[hybrid DFT (HSE06)] NaYSe2 (P2/m): theoretical band-gap energy = 1.8 eV
[an independent-particle absorption spectrum (r²SCAN, shifted to HSE06's gap)] gallium phosphate (C2), gap: HSE06, wavelength: 589, thickness: 500: Abbe number V_d = 73.2
[DFT (r2SCAN)] Sr₂RuVO₆ (Fm-3m): net spin moment = 0.1 Bohr magnetons per atom
[r²SCAN+rVV10] Cs3Tl2Cl5 (Cmmm): theoretical band-gap energy = 3.6 eV
[DFT (PBE)] Ba₅AuBi₂ (I4/mcm): net spin moment = 0.0 Bohr magnetons per atom
[DFT (r2SCAN)] Ba2YMoO6 (Fm-3m): formation energy = -3.1 eV atom⁻¹
[DFT (PBE)] TaCoB₂ (Pnma): net spin moment = 0.0 Bohr magnetons per atom
[DFT (r2SCAN)] hafnium carbide (P6₃/mmc): atomic volume = 13 Å3/atom
[G0W0 with spin-orbit coupling] alpha-NaFeO2-type potassium bismuth sulfide: theoretical band-gap energy = 1.8 eV [observed: band gap 1.55 eV (powder, diffuse reflectance)]
[DFT (r2SCAN)] TlGdCu₂F₈ (I422): atomic volume = 15 Å3/atom
[r²SCAN+rVV10] bismuth telluroiodide (P4₂/mmc): formation energy = -0.3 eV atom⁻¹ [observed: BiTeI (P3m1): formation enthalpy -82.58 kJ/mol (298 K, EMF data of Aliev and Babanly 2008)]
[DFT (r2SCAN)] NaPt₃H₄ (Pm-3n): formation energy = -0.1 eV atom⁻¹
[r²SCAN+rVV10] LaLuS₃ (Cmcm): atomic volume = 23 Å3/atom
[r²SCAN+rVV10] RbCoGe₂O₆ (C2/c): net spin moment = 0.0 Bohr magnetons per atom
[r²SCAN+U] cobalt tetrafluoride (R-3), element: Li: average binding energy of interstitial Li = 7.04 eV atom⁻¹, average Li intercalation voltage = 7.04 V, volume expansion upon Li insertion = 1.7 %, moles of Li atoms taken up per mole of host formula units = 0.33, ΔE vs. competing phases (Li-filled host) = 47 meV atom⁻¹
[r²SCAN+D3] ordered Zr₀.₅Ti₀.₅Br₂ (Pmn2₁): formation energy = -1.4 eV atom⁻¹